Simulation summary

| compound | symmetry | system | theory | remark | result | experimental value |
|---|---|---|---|---|---|---|
| ZnInAlTe4 | I-4, #82 | at 300 K | r2SCAN+rVV10 | - | lattice thermal conductivity 4.7 W/(m K); isotopically pure lattice thermal conductivity 4.7 W/(m K); lattice thermal conductivity in 100 nm grains 2.4 W/(m K); lattice thermal diffusivity 3.8 mm²/s; isochoric heat capacity 1.23 MJ/(m³ K); heat capacity weighted anharmonic linewidth percent of frequency 0.97 | - |
| BaPtV2O8 | P-3, #147 | at 300 K | r2SCAN meta-GGA | - | lattice thermal conductivity 2.3 W/(m K); isotopically pure lattice thermal conductivity 2.4 W/(m K); lattice thermal conductivity in 100 nm grains 1.9 W/(m K); lattice thermal diffusivity 1.1 mm²/s; isochoric heat capacity 2.10 MJ/(m³ K); heat capacity weighted anharmonic linewidth percent of frequency 2.7 | - |
| α-SnS | Pnma | at 300 K | r2SCAN+rVV10 | - | lattice thermal conductivity 2.5 W/(m K); isotopically pure lattice thermal conductivity 2.5 W/(m K); lattice thermal conductivity in 100 nm grains 1.9 W/(m K); lattice thermal diffusivity 1.5 mm²/s; isochoric heat capacity 1.60 MJ/(m³ K); heat capacity weighted anharmonic linewidth percent of frequency 2.2 | thermal conductivity 1.918 W/(m K) (polycrystal, 99% dense, 323 K, total conductivity from thermal diffusivity) |
| orthorhombic perovskite praseodymium indate | - | at 600 K | r2SCAN meta-GGA | - | lattice thermal conductivity (a) 2.2 W/(m K); lattice thermal conductivity (b) 2.0 W/(m K); lattice thermal conductivity (c) 2.2 W/(m K) | - |
| Ba3SeS2 | Immm, #71 | at 300 K | r2SCAN+rVV10 | - | lattice thermal conductivity (a) 5.2 W/(m K); lattice thermal conductivity (b) 5.5 W/(m K); lattice thermal conductivity (c) 5.0 W/(m K) | - |
| Ba3LaYS6 | R-3c, #167 | at 600 K | r2SCAN+rVV10 | - | lattice thermal conductivity 0.95 W/(m K); isotopically pure lattice thermal conductivity 0.95 W/(m K); lattice thermal conductivity in 100 nm grains 0.81 W/(m K); lattice thermal diffusivity 0.66 mm²/s; isochoric heat capacity 1.44 MJ/(m³ K); heat capacity weighted anharmonic linewidth percent of frequency 5.0 | - |
| Sr2Ta2O7 (strontium pyrotantalate) | C2/m, #12 | at 300 K | r2SCAN meta-GGA | - | lattice thermal conductivity 3.5 W/(m K); isotopically pure lattice thermal conductivity 3.5 W/(m K); lattice thermal conductivity in 100 nm grains 2.4 W/(m K); lattice thermal diffusivity 1.9 mm²/s; isochoric heat capacity 1.82 MJ/(m³ K); heat capacity weighted anharmonic linewidth percent of frequency 3.5 | - |
| GaO (gallium monoxide) | P4_12_12, #92 | at 300 K | r2SCAN meta-GGA | - | lattice thermal conductivity 9.0 W/(m K); isotopically pure lattice thermal conductivity 9.0 W/(m K); lattice thermal conductivity in 100 nm grains 4.9 W/(m K); lattice thermal diffusivity 4.5 mm²/s; isochoric heat capacity 2.01 MJ/(m³ K); heat capacity weighted anharmonic linewidth percent of frequency 1.7 | - |
| TaO2 (tantalum dioxide) | I4_1/a, #88 | at 600 K | r2SCAN meta-GGA | - | lattice thermal conductivity 3.3 W/(m K); isotopically pure lattice thermal conductivity 3.3 W/(m K); lattice thermal conductivity in 100 nm grains 2.9 W/(m K); lattice thermal diffusivity 1.0 mm²/s; isochoric heat capacity 3.28 MJ/(m³ K); heat capacity weighted anharmonic linewidth percent of frequency 5.4 | - |
| HgZn2Te3 | Cc, #9 | at 300 K | r2SCAN+rVV10 | - | lattice thermal conductivity (a) 1.8 W/(m K); lattice thermal conductivity (b) 1.5 W/(m K); lattice thermal conductivity (c) 1.8 W/(m K) | - |
| beta-manganese tetraborate | - | at 300 K | r2SCAN+U | - | lattice thermal conductivity 24 W/(m K); isotopically pure lattice thermal conductivity 24 W/(m K); lattice thermal conductivity in 100 nm grains 12 W/(m K); lattice thermal diffusivity 9.0 mm²/s; isochoric heat capacity 2.70 MJ/(m³ K); heat capacity weighted anharmonic linewidth percent of frequency 0.85 | - |
| Cu2MnCr3Se8 | R-3m, #166 | at 300 K | r2SCAN meta-GGA | metallic, and in good metals electrons carry most of the heat; the lattice part leaves out scattering by electrons, so may be too high | lattice thermal conductivity 10 W/(m K); isotopically pure lattice thermal conductivity 11 W/(m K); lattice thermal conductivity in 100 nm grains 5.1 W/(m K); lattice thermal diffusivity 5.3 mm²/s; isochoric heat capacity 1.95 MJ/(m³ K); heat capacity weighted anharmonic linewidth percent of frequency 0.68 | - |
| MgIn2S4 | Fd-3m | at 300 K | r2SCAN meta-GGA | - | lattice thermal conductivity 6.7 W/(m K); isotopically pure lattice thermal conductivity 6.7 W/(m K); lattice thermal conductivity in 100 nm grains 3.1 W/(m K); lattice thermal diffusivity 4.0 mm²/s; isochoric heat capacity 1.68 MJ/(m³ K); heat capacity weighted anharmonic linewidth percent of frequency 2.1 | - |
| Cr5Ge3 | I4/mcm | at 300 K | r2SCAN meta-GGA | metallic, and in good metals electrons carry most of the heat; the lattice part leaves out scattering by electrons, so may be too high | lattice thermal conductivity 2.7 W/(m K); isotopically pure lattice thermal conductivity 2.7 W/(m K); lattice thermal conductivity in 100 nm grains 2.3 W/(m K); lattice thermal diffusivity 1.0 mm²/s; isochoric heat capacity 2.66 MJ/(m³ K); heat capacity weighted anharmonic linewidth percent of frequency 2.6 | - |
| Sr2Cu(BO3)2 | C2/m, #12 | at 600 K | r2SCAN meta-GGA | - | lattice thermal conductivity 1.7 W/(m K); isotopically pure lattice thermal conductivity 1.8 W/(m K); lattice thermal conductivity in 100 nm grains 1.6 W/(m K); lattice thermal diffusivity 0.58 mm²/s; isochoric heat capacity 3.03 MJ/(m³ K); heat capacity weighted anharmonic linewidth percent of frequency 7.0 | - |
| Y2CBr2 | R-3m | at 300 K | r2SCAN+rVV10 | - | lattice thermal conductivity (a) 9.7 W/(m K); lattice thermal conductivity (b) 9.7 W/(m K); lattice thermal conductivity (c) 1.3 W/(m K) | - |